{"compound": "In₃AlN₃As", "space_group": "Cm", "method": "AM05", "theoretical band gap [eV]": 0.00}
{"compound": "Nb4Ni4SiGe3", "space_group": "I4mm", "system": "+1.5% uniaxial strain along [110]", "method": "r2SCAN meta-GGA", "theoretical band gap [eV]": 0.00}
{"compound": "IrPtSn₄", "space_group": "P4/mmm", "method": "vdW-DF", "theoretical band gap [eV]": 0.00}
{"compound": "KGdPo₂", "space_group": "P6₃/mmc", "method": "SCAN+rVV10", "theoretical band gap [eV]": 0.75}
{"compound": "Ti3C2N", "space_group": "P-3m1", "system": "on the lattice of Zr3C2N", "method": "r2SCAN meta-GGA", "theoretical band gap [eV]": 0.00}
{"compound": "Sn₃SeS₅", "space_group": "P3m1", "system": "+1.5% biaxial strain in the (0001) plane", "method": "mTASK", "theoretical band gap [eV]": 1.86}
{"compound": "MoRu₂Ni₂", "space_group": "I4mm", "method": "HSE06 hybrid DFT", "theoretical band gap [eV]": 0.00}
{"compound": "BaHfAs₂O₈", "space_group": "P3̄", "method": "DFT-LDA", "theoretical band gap [eV]": 4.08}
{"compound": "Y2TiNiCu2Al3", "space_group": "Amm2", "method": "HSE06 hybrid DFT", "theoretical band gap [eV]": 0.00}
{"compound": "MgBiSbF₁₂", "space_group": "P1", "method": "rVV10", "theoretical band gap [eV]": 2.40}
{"compound": "AuF3", "space_group": "R-3m", "method": "HSE12", "theoretical band gap [eV]": 0.00}
{"compound": "B₃P₂Sb", "space_group": "P3m1", "system": "+1.5% biaxial strain in the (0001) plane", "method": "sX-LDA", "theoretical band gap [eV]": 0.65}
{"compound": "Sc₃CoAl₄", "space_group": "Im3̄m", "method": "MS-B86bl", "theoretical band gap [eV]": 0.00}
{"compound": "ZnAs (zinc monoarsenide)", "space_group": "P1̄", "system": "on the lattice of ZnP", "method": "mBEEF", "theoretical band gap [eV]": 0.00, "observed": "unstrained ZnAs (Pbca): band gap = 0.9 eV (diffuse reflectance)"}
{"compound": "MgCaZn₃Se₅", "space_group": "Imm2", "method": "r2SCAN meta-GGA", "theoretical band gap [eV]": 2.10}
{"compound": "Ge₂ClF₅", "space_group": "I4mm", "method": "GW (G₀W₀@r²SCAN)", "theoretical band gap [eV]": 5.51}
{"compound": "YBO₂Se", "space_group": "Cmc2₁", "method": "HSE06 hybrid DFT", "theoretical band gap [eV]": 3.33, "observed": "band gap = 3.45 eV (optical)"}
{"compound": "PdAgC4N4", "space_group": "Cmcm", "method": "PBEsol+SOC", "theoretical band gap [eV]": 0.00}
{"compound": "NaO8", "space_group": "F222", "method": "HSE06 hybrid DFT", "remark": "doubtful: it relaxed to a cell whose proportions differ from the given one's by over 8%", "theoretical band gap [eV]": 0.00}
{"compound": "Hg₃Zn₄Se₇", "space_group": "R3", "system": "on the lattice of Cd3Zn4Se7", "method": "HSE06 hybrid DFT", "theoretical band gap [eV]": 1.15}
{"compound": "W₃Te₄", "space_group": "P6₃/m", "method": "r²SCAN+SOC", "theoretical band gap [eV]": 0.00}
{"compound": "BeZn₄SSe₄", "space_group": "R3m", "method": "HSE12s", "theoretical band gap [eV]": 2.88}
{"compound": "Ga7P3Bi2Sb2", "space_group": "R3m", "method": "r²SCAN0+SOC", "theoretical band gap [eV]": 0.40}
{"compound": "Ba₃Sr₃B₂P₂O₆", "space_group": "P6̄m2", "method": "MS-PBEl", "theoretical band gap [eV]": 2.41}